Ba4PBiO (space group I4mm)
functional: DFT (r2SCAN)
density: 5.427 g/cm³
mean distance to the nearest neighbour: 2.904 Å
lattice constant a: 5.179 Å
lattice constant c: 18.37 Å
mean distance from the P site to its 9 nearest neighbours: 3.542 Å

CdInBiSe (space group R3m)
functional: DFT (r2SCAN)
density: 6.333 g/cm³
mean distance to the nearest neighbour: 2.738 Å
lattice constant a: 4.591 Å
lattice constant c: 22.20 Å
mean distance from the Bi site to its 4 nearest neighbours: 2.858 Å

In2Ga2Te5S (space group Cm, No. 8)
functional: r2SCAN+D3(BJ)
density: 5.629 g/cm³
mean distance to the nearest neighbour: 2.605 Å
lattice constant a: 21.70 Å
lattice constant b: 4.122 Å
lattice constant c: 6.882 Å
β of the conventional cell: 95.26 °

Mg2NiAg (space group P4/mmm, No. 123)
functional: DFT (r2SCAN)
density: 5.631 g/cm³
mean distance to the nearest neighbour: 2.693 Å
lattice constant a: 3.077 Å
lattice constant c: 6.702 Å
mean distance from the Mg site to its 13 nearest neighbours: 2.868 Å

Hg5S4Se (space group I-4, No. 82)
functional: DFT (r2SCAN)
density: 7.526 g/cm³
mean distance to the nearest neighbour: 2.572 Å
lattice constant a: 9.448 Å
lattice constant c: 5.983 Å
mean distance from the Hg site to its 4 nearest neighbours: 2.589 Å

InAuSb2 (space group P3m1, No. 156)
functional: DFT (PBEsol)
density: 7.422 g/cm³
mean distance to the nearest neighbour: 2.694 Å
lattice constant a: 4.296 Å
lattice constant c: 7.774 Å
mean distance from the Au site to its 4 nearest neighbours: 2.667 Å

tetragonal ZrO2
functional: DFT (r2SCAN)
density: 6.035 g/cm³
mean distance to the nearest neighbour: 2.074 Å
lattice constant a: 3.601 Å
mean distance from Zr to its 4 nearest neighbours: 2.074 Å
measured: density 6.1 g/cm³ (tetragonal, theoretical density), a = 3.596, c = 5.177 Å (diffraction)

AlGaSSe2 (space group R3m, No. 160)
functional: HSE06+D3
density: 4.324 g/cm³
mean distance to the nearest neighbour: 2.359 Å
lattice constant a: 3.696 Å
lattice constant c: 27.92 Å
mean distance from the Al site to its 6 nearest neighbours: 2.513 Å

MgNi2In (space group P6_3/mmc, No. 194)
functional: DFT (r2SCAN)
density: 7.094 g/cm³
mean distance to the nearest neighbour: 2.489 Å
lattice constant a: 4.276 Å
lattice constant c: 7.583 Å
shortest distance from Ni to another atom: 2.401 Å

MoRh (space group P4/mmm)
functional: DFT (r2SCAN)
density: 11.36 g/cm³
mean distance to the nearest neighbour: 2.731 Å
lattice constant a: 2.731 Å
lattice constant c: 3.897 Å
shortest distance from Rh to another atom: 2.731 Å

KB2AsO6 (space group R-3)
functional: DFT (r2SCAN)
density: 3.353 g/cm³
mean distance to the nearest neighbour: 1.555 Å
lattice constant a: 4.680 Å
lattice constant c: 18.14 Å
mean distance from the As site to its 6 nearest neighbours: 1.828 Å

V5RuSi2 (space group P-4m2)
functional: DFT (r2SCAN)
density: 6.740 g/cm³
mean distance to the nearest neighbour: 2.390 Å
lattice constant a: 4.644 Å
lattice constant c: 4.706 Å
mean distance from the Si site to its 12 nearest neighbours: 2.608 Å

CaMg3Rh4N4 (space group I4/mmm, No. 139)
functional: DFT (r2SCAN)
density: 6.086 g/cm³
mean distance to the nearest neighbour: 2.031 Å
lattice constant a: 6.453 Å
lattice constant c: 7.610 Å
mean distance from Ca to its 4 nearest neighbours: 2.382 Å
mean distance from Mg to its 4 nearest neighbours: 2.249 Å

Nb3Si5As (space group C2, No. 5)
functional: DFT (r2SCAN)
density: 6.148 g/cm³
mean distance to the nearest neighbour: 2.564 Å
lattice constant a: 4.828 Å
lattice constant b: 8.366 Å
lattice constant c: 6.607 Å
β of the conventional cell: 90.20 °

SrPbO2 (space group Pmmn)
functional: DFT (r2SCAN)
density: 6.273 g/cm³
mean distance to the nearest neighbour: 2.192 Å
lattice constant a: 3.742 Å
lattice constant b: 6.179 Å
lattice constant c: 7.483 Å
mean distance from Pb to its 2 nearest neighbours: 2.081 Å

LiPtIn2 (space group Fm-3m, No. 225)
functional: DFT (PBEsol)
density: 10.39 g/cm³
mean distance to the nearest neighbour: 2.820 Å
lattice constant a: 6.511 Å
mean distance from the In site to its 8 nearest neighbours: 2.820 Å